DFT results

According to HSE06, Hf$_{3}$Si$_{2}$ in #127 has a density of states within about 0.4 eV of the Fermi level of 0.509 states/eV per atom.

In experiments on CuGeO3 (Pmma), the optical gap is 3.5 eV (roughly, at an unstated temperature, from the absorption edge). According to HSE06, CuGeO$_{3}$ in #14 (remark: doubtful: two programs disagree under PBEsol) has a computed band gap of 3.33 eV.

According to PBEsol, Fe$_{3}$Co$_{2}$PtNi$_{6}$ in #6 has a computed band gap of 0.00 eV.

At the PBEsol level, the (100) face of AgZn$_{2}$GaS$_{4}$ in #121 (11.0 Å film) shows a surface energy of 0.78 J/m2.

According to HISS, the (110) surface of W3RuIr2 in P4/mmm (7.8 Å film) has a work function of 4.90 eV.

According to HSE06, As$_{\mathrm{Te}}$ in Zn$_{3}$Se$_{2}$Te in #9 (16.7% As) has a computed widest gap near the Fermi level of 2.066 eV and a computed gap between filled and empty levels of 0.000 eV.

According to PBEsol, the (001) face of Li$_{4}$SeO$_{5}$ in #15 (11.6 Å film) has an ionization energy of 5.44 eV.

According to r²SCAN+D3(BJ), Se$_{\mathrm{Te}}$ (site 5 of 5) in La$_{2}$Te$_{5}$ in #11 (1 in 20) has a lattice constant a of 4.448 Å, a lattice constant b of 4.432 Å, a mean distance from the doped site to its 6 nearest neighbours of 3.169 Å and a change in volume per atom of -0.892 %.

At the HSE06 level, the (10-10) face of SrCu$_{3}$Si$_{2}$ in #194 (10.4 Å film) shows a work function of 3.88 eV.

According to HSE06, BaPtN in #131 has a density of states within about 0.4 eV of the Fermi level of 0.246 states/eV per atom.

At the HSE06 level, Cs$_{3}$H$_{2}$Br in #164 shows a computed widest gap near the Fermi level of 3.656 eV and a computed gap between filled and empty levels of 3.656 eV.

At the r2SCAN level, Pt$_{7}$AlGe$_{2}$ in #139 shows a density of states within about 0.4 eV of the Fermi level of 0.402 states/eV per atom.